| Crystal | Space group | System | measured | Functional | Result |
|---|---|---|---|---|---|
| SrPbTi2O6 | P4mm | at 7.5 GPa | - | SevenNet-l3i5 (machine-learned potential) | mean atomic volume 12.0 Å3/atom |
| CsCl-type RuSi | - | - | - | BLYP | mean atomic volume 13.5 Å3/atom |
| Pd | - | - | volume 14.71 Å³/atom (diffraction) | PBEsol | mean atomic volume 14.5 Å3/atom |
| KAuBrI | R3m | at 1.5 GPa | - | PBE | directionally averaged hole effective mass (harmonic mean) 0.328 m0 |
| hexagonal MoVS4 | P-6m2 | +1% isotropic strain within the (0001) plane | - | PBE+D3(BJ) | magnetic moment per atom 0.13 μB per atom |
| rhombohedral CoNi3Si4 | R3 | +1% [0001] uniaxial strain | - | PET-MAD-S 1.6 (machine-learned potential) | mean atomic volume 11.0 Å3/atom |
| rhombohedral AlH3 | R-3c | - | - | MACE-MPA-0 (machine-learned potential) | lowest q = 0 optical phonon frequency ν_opt (minus sign if imaginary) 340.5 cm-1 |
| rhombohedral Zn2SnSiO6 | R3 | -2.4% isotropic strain within the (0001) plane | - | PW91 | calculated bandgap energy 2.81 eV |
| orthorhombic Pt4V2Nb2O13 | Imm2 | - | - | PBE+U | mean atomic volume 16.2 Å3/atom |
| InGaPAs | Cm | -0.75% uniaxial strain along [010] | - | PBEsol | lattice parameter along the a axis 13.52 Å; lattice constant b 4.034 Å; c lattice constant 11.60 Å; mass per unit volume 5.063 g/cm^3; average nearest-neighbor distance 2.434 Å; minimum distance from P to its nearest neighbors 2.356 Å |
| hexagonal Ti2MoAlC2 | P6_3mc | -2% isotropic strain within the (11-20) plane | - | r2SCAN | average DOS within approximately ±0.4 eV of the Fermi level 0.326 states/eV per atom; ΔE vs. the undeformed cell 13.78 meV atom⁻¹; average in-plane stress (tensile positive) -9.063 GPa |
| monoclinic Ge5SiN8 | Pm | +1% [001] uniaxial strain | - | MACE-MPA-0 (machine-learned potential) | mean atomic volume 12.3 Å3/atom |